Crystal & Space group & Method & Result & lab value \\
\hline
Ba₂AlUO₆ & Fm3̄m, cubic & HSE06 & max abs(m) in U atomic spheres 0.88 Bohr magnetons & - \\
Li₂NiMn₃O₈ & P4₃32, cubic & HSE06 & max abs(m) in Mn atomic spheres 2.64 Bohr magnetons; max abs(m) in Ni atomic spheres 1.67 Bohr magnetons & ordered moment = 2.8 μB (cation-ordered cubic spinel, for Mn, 5 K, neutron powder diffraction), ordered moment = 1.6 μB (for Ni, at 5 K, by neutron diffraction, on a powder) \\
(H₃O)Cr(H₅O₂)F₅·2H₂O & Pc, monoclinic & HSE06 & max abs(m) in Cr atomic spheres 2.41 Bohr magnetons & - \\
TaNi₃Se₄ & P4̄3m, cubic & HSE06 & max abs(m) in Ni atomic spheres 0.94 Bohr magnetons & - \\
Cs₂Fe(SO₄)₂·6H₂O & P2₁/c, monoclinic & HSE06 & max abs(m) in Fe atomic spheres 3.50 Bohr magnetons & - \\
Li₄CoGeO₆ & C2, monoclinic & HSE06 & max abs(m) in Co atomic spheres 0.97 Bohr magnetons & - \\
FrZnF₄ & I4/mcm, tetragonal & HSE06 & max abs(m) in Zn atomic spheres 0.30 Bohr magnetons; max abs(m) in F atomic spheres 0.18 Bohr magnetons & - \\
NaSnMoF6 & P-31c & HSE06 & max abs(m) in Mo atomic spheres 1.76 Bohr magnetons & - \\